DFT results

TiMo5AlAg in Pmm2 was studied in HSE03, where its theoretical band gap equals 0.00 eV. monoclinic ZnAg2SiS4 in Pc, No. 7 (biaxial ε_∥ = +3%, (010) plane) was studied in LDA, where its theoretical band gap equals 1.39 eV. As measured, unstrained ZnAg2SiS4 (monoclinic, Pc) has a band gap of 3.28 eV (direct). Within WC, Sc2Pt3Al in R-3m is found to have a theoretical band gap of 0.00 eV. Within r2SCAN0, cubic BAs in F-43m is found to have a theoretical band gap of 2.62 eV. Measurements on BAs (F-43m) find a band gap of 1.82 eV (zincblende). Within HISS+SOC, tetragonal AuBa2Sb in P4/mmm, No. 123 is found to have a theoretical band gap of 0.00 eV. Within M06, Mg3BN3 in P4/mmm (+2.4% uniaxial strain along [110], other dimensions held) is found to have a theoretical band gap of 2.33 eV. Within HSE06+D3(BJ), WSSe in P-3m1 (-2.4% biaxial strain in the (0001) plane, other dimensions held) is found to have a theoretical band gap of 1.39 eV. Experimentally, WSSe (P3m1) has an optical gap of 1.84 eV (film, 1 layer, photoluminescence band centre). trigonal TlMgO6I in P312, No. 149 was studied in HSE06, where its theoretical band gap equals 2.03 eV.